First-principles data

We ran SevenNet-0 (machine-learned potential) on tetragonal ZnGa2SiO6 (P4/mmm, No. 123) and found that its ΔEf is -0.99 eV/atom. When orthorhombic CeNiSi2 (Cmcm, No. 63) is calculated with DFT-LDA, the density of states N(E) averaged over approximately EF ± 0.2 eV is 1.156 states/eV per atom. We ran HSE06@PBE on cubic ordered Sn0.25Si0.75C (P-43m, No. 215) and found that its calculated minimum vertical band gap is 2.536 eV. We ran r2SCAN meta-GGA on orthorhombic ordered Ba0.5Ca0.5TiO3 (Pmm2, No. 25) and found that its calculated minimum vertical band gap is 2.729 eV. We ran AM05 on Ta4N (Pm-3m) and found that its calculated VBM–CBM gap is 0.00 eV. We ran DFT (PBE) on cubic SnS2 (Fd-3m, No. 227) (+0.5% (001) biaxial strain) (remark: doubtful) and found that its low-frequency dielectric constant is 14.1. When unstrained SnS2 (P-3m1) is measured, the static permittivity is 6.2 (along c). We ran DFT (PBE) on cubic double perovskite Ba2YNbO6 (ε_[111] = +1.5%, uniaxial) (remark: doubtful) and found that its hole conductivity effective mass (directional harmonic mean) is 1.476 m_0. We ran WC on BaS2 (C2/c) (+2% biaxial strain in the (001) plane) and found that its energy relative to the unstrained structure is 3.861 meV atom⁻¹ and its mean in-plane normal stress in the tension-positive convention is 1.054 GPa. When monoclinic SnSi11 (Cm, No. 8) (ε_[001] = -2.25%, uniaxial) is calculated with DFT (PBE) (remark: doubtful), the electron effective mass is 0.27 m_0. We ran SevenNet-0 (machine-learned potential) on monoclinic Hf4PtZn (C2/m, No. 12) and found that its frequency of the lowest Γ-point optical mode (negative values denote imaginary frequencies) is 42.21 cm-1. When cassiterite (SnO2) (under 8 GPa pressure) is calculated with DFT-LDA, the calculated minimum vertical band gap is 1.535 eV. When SnO2 (P42/mnm) is measured, the band gap is 3.6 eV (n-type). When perovskite CsCaCl3 (+3% (110) biaxial strain) is calculated with DFT (PBE) (remark: without LO-TO splitting), the highest Γ-point phonon frequency is 228 cm-1. We ran r2SCAN+rVV10 on orthorhombic Sn2BiNbO6 (Amm2, No. 38) and found that its ΔEf is -1.79 eV/atom. When γ-Ni is calculated with DFT (PBE), the Debye temperature from elastic constants is 490.2 K. Measurements on Ni (Fm-3m) find a Debye temperature of 375 K (fcc). When hexagonal BN (P-6m2, No. 187) is calculated with DFT-LDA, the frequency of the lowest Γ-point optical mode (negative values denote imaginary frequencies) is 70.97 cm-1. We ran DFT (PBE) on tetragonal NiS (P42/mmc, No. 131) and found that its frequency of the lowest Γ-point optical mode (negative values denote imaginary frequencies) is 146.4 cm-1. When rhombohedral NiAg (R-3m, No. 166) (+1% (11-20) biaxial strain) is calculated with DFT (PBE), the relative change in the (11-20) interplanar spacing is -0.792 %. We ran DFT (PBEsol) on monoclinic ordered Sc0.4In0.4Al0.2N (C2/m, No. 12) ([010] axis strained by +1.5%, remaining dimensions unchanged) (remark: doubtful) and found that its hole conductivity effective mass (directional harmonic mean) is 0.718 m_0. We ran PET-OMAD-S (machine-learned potential) on rhombohedral Co3NiSi8 (R-3m, No. 166) (ε_[11-20] = +0.5%, uniaxial) and found that its energy relative to the unstrained structure is 0.223 meV atom⁻¹ and its σ_uniaxial (tensile > 0) is 1.139 GPa. When tetragonal ZrSiTe (P4/nmm, No. 129) (ε_[110] = -1%, uniaxial) is calculated with r2SCAN+rVV10 (remark: doubtful: it relaxed to a cell whose proportions differ from the given one's by over 8%; without LO-TO splitting), the highest Γ-point phonon frequency is 340 cm-1. We ran PBE+U on monoclinic Na3IrMn2O6 (C2/m, No. 12) and found that its volume per atom is 11.6 Å3/atom. We ran r2SCAN meta-GGA on orthorhombic Ru7Rh (Amm2, No. 38) (shear strain of +2.4% between the [001] and [100] directions) and found that its average nearest-neighbor distance ⟨dNN⟩ is 2.632 Å, its shortest center-to-vertex distance in the Rh coordination polyhedron is 2.661 Å and its longest Rh–X distance (X = first-shell neighbor) is 2.750 Å. When trigonal TiO2 (P3121, No. 152) (ε_[1-100] = -0.8%, uniaxial) is calculated with MACE-MPA-0 (machine-learned potential), the volume per atom is 19.7 Å3/atom. In experiments on unstrained TiO2 (P42/mnm), the volume is 10.41 Å³/atom (diffraction). We ran DFT-LDA on hexagonal NaHg2 (P6/mmm, No. 191) and found that its density of states N(E) averaged over approximately EF ± 0.2 eV is 0.317 states/eV per atom.